Compound  Space group  Case  Theory  Result  expt.
SnSeTe  -  freestanding sheet  SevenNet-l3i5 (machine-learned potential)  average two-dimensional elastic modulus E2D 25.51 N/m  -
Mg2AlVO6  Cc, #9  -  PBEsol0  computed E_gap 5.31 eV  -
BN (boron nitride)  P-6m2, #187  biaxial ε∥ = +1%, (0001) plane  r²SCAN+rVV10  strain component in the direction normal to (0001) 0.065 %  -
Sr3Hf2SnO9  P-3m1  -  PBEsol  E_form -3.10 eV atom⁻¹  -
HfAsI  P3m1, #156  biaxial ε∥ = -2%, (0001) plane  PBE+D3(BJ)  static dielectric constant 21.4  -
SrSnO3 (strontium stannate)  Pm-3m, #221  at a pressure of 20 GPa  MACE-MPA-0 (machine-learned potential)  V/N 12.5 Å3/atom  SrSnO3 (Pnma) at ambient pressure: volume 13.07 Å³/atom (diffraction)
TiSi5N8  I-4  at 3 GPa  HSE06  computed E_gap 4.30 eV  -
trigonal rubidium hexafluorogermanate  -  -  GW (G₀W₀@PBE)  computed minimum vertical band gap 10.03 eV  -